PBE run on cupric oxide in P4_2/mmc finished: lattice constant a = 2.952 Å, c-axis lattice parameter = 5.160 Å
PBE run on epsilon-tantalum nitride(10-10) surface in P-62m, t_film = 7.5 Å finished: WF = 4.32 eV; vs measured: TaN (phase not stated): work function 4.3 eV (film, approximate, gate metal)
r2SCAN run on Ni2InSb in Pmn21, (100) surface, 5.7 Å film (remark: doubtful: it includes the strain energy of another functional's geometry) finished: surface energy γ = 1.16 J/m²
r2SCAN run on WZrSi2 in Pmc21 finished: lattice constant a = 3.782 Å, unit-cell parameter b = 5.028 Å, c-axis lattice parameter = 6.596 Å, density = 8.770 g cm⁻³, nearest-neighbor distance averaged over all atoms = 2.494 Å, minimum interatomic distance = 2.389 Å
LDA run on Cd2SSe in Pmn2_1 finished: cell volume per atom = 25.9 Å3/atom
PBEsol run on collapsed tetragonal CaFe2As2 in I4/mmm, (101) surface, 7.3 Å film (remark: doubtful) finished: WF = 4.64 eV; vs measured: CaFe2As2 (122-type iron arsenide, I4/mmm): work function 2.7 eV ((001) face, photoemission spectroscopy)
PBE run on Li4Cl3Br in C2/m finished: computed VBM–CBM gap = 5.59 eV
PBEsol run on cubic perovskite potassium manganese fluoride, copper at the manganese position, 1 of 8 replaced finished: lattice constant a = 4.159 Å, average distance from the dopant site to its 6 nearest neighbors = 2.117 Å, relative variation of the volume per atom = -1.641 %
MACE-MPA-0 (machine-learned potential) run on tantalum titanium carbide Ta2TiC3 in Immm finished: cell volume per atom = 10.8 Å3/atom
PBE+D3(BJ) run on Cd3Se2Te in P6_3mc finished: computed E_g (direct) = 0.158 eV
PBEsol run on rock-salt aluminum nitride(110) surface, t_film = 17.2 Å finished: surface energy γ = 3.38 J/m²
PET-OMat-S (machine-learned potential) run on tantalum niobium carbide TaNb2C3 in I4/mmm, (001)-oriented surface, t_film = 13.4 Å finished: surface energy γ = 1.22 J/m²
WC run on molybdenum, substitutional rhenium, 12.5% Re doping finished: DOS near E_F (about ±0.4 eV) = 0.747 states/eV per atom
LDA run on strontium copper oxide Sr2CuO4 in I4/mmm, zinc at the copper position, 1 of 5 replaced finished: lattice constant a = 3.806 Å, c-axis lattice parameter = 12.09 Å, average distance from the dopant site to its 6 nearest neighbors = 1.959 Å, relative variation of the volume per atom = 0.858 %
PBEsol run on ZrTiO4 in I41/a, (001) surface, 7.8 Å film finished: surface energy γ = 1.06 J/m²
TPSS run on Ru7Au intermetallic in Pmm2, widely separated impurity pair (remark: doubtful: it includes the strain energy of another functional's geometry) finished: pair interaction energy (negative = attractive) = 0.252 eV
PBE run on yttrium scandium aluminum nitride YScAl3N5 in Imm2 finished: formation energy = -1.22 eV/atom
r2SCAN run on niobium bismuth antimonide Nb6BiSb in Pm-3 finished: cell volume per atom = 18.8 Å3/atom
PET-MAD-S 1.6 (machine-learned potential) run on Nb2SC MAX phase in P63/mmc finished: formation energy = -0.99 eV/atom
LDA run on indium aluminum oxide InAlO3 in C2/m finished: m_e* = 0.28 m0
PBEsol run on Zr4C3N in Pm-3m, neutral antisite nitrogen on the carbon sublattice, simulation box of 32 atoms finished: DOS near E_F (about ±0.4 eV) = 0.218 states/eV per atom
PBEsol run on tetragonal tin monophosphide(110) surface, t_film = 10.8 Å finished: WF = 4.26 eV
revPBE run on quaternary Heusler SnNiCoMn, neutral antisite tin on the cobalt sublattice, simulation box of 32 atoms finished: DOS near E_F (about ±0.4 eV) = 0.671 states/eV per atom, spin polarization near the Fermi level = -34.90 %, total spin magnetic moment of the cell = 39.12 μB, maximum local spin moment = 3.621 μB
r2SCAN run on TaSi4C5 in P3m1, neutral silicon interstitial, 40-atom simulation cell, with respect to the elemental phases finished: formation energy E_f = 3.21 eV
PBE run on α-HGaO2(010) surface in Pnma, t_film = 4.5 Å finished: computed VBM–CBM gap = 2.85 eV; vs measured: HGaO2 (α, Pnma): optical gap 5.27 eV (direct allowed transition, sol-gel dip-coated film on quartz, UV-VIS absorption)
LAK run on AlB2-type manganese diboride, neutral interstitial hydrogen atom, supercell size: 24 atoms, chemical potential limit: Mn-rich (remark: doubtful: it includes the strain energy of another functional's geometry) finished: formation energy E_f = 2.48 eV
PBEsol run on platinum digermanide(001) surface in Pnnm, t_film = 7.3 Å finished: WF = 4.66 eV
HSE03 run on NbScP2Br2 in Pm, ultrathin sheet, 3 ML finished: computed VBM–CBM gap = 1.20 eV
WC run on bismuth antimonide(11-20) surface in R3m, t_film = 8.9 Å finished: ionization energy = 4.36 eV
PBEsol run on AlGa4P2As3(11-20) surface in R3m, t_film = 5.9 Å finished: nearest-neighbor distance averaged over all atoms = 2.383 Å, separation of the film's two opposite outermost atomic planes = 4.518 Å, minimum interatomic distance = 2.322 Å
PBEsol run on C40 tantalum disilicide(0001) surface, t_film = 8.7 Å finished: nearest-neighbor distance averaged over all atoms = 2.576 Å, separation of the film's two opposite outermost atomic planes = 6.712 Å, minimum interatomic distance = 2.525 Å
PBEsol run on Mg2AsI(11-20) surface in R3m, t_film = 8.8 Å finished: electron affinity = 3.79 eV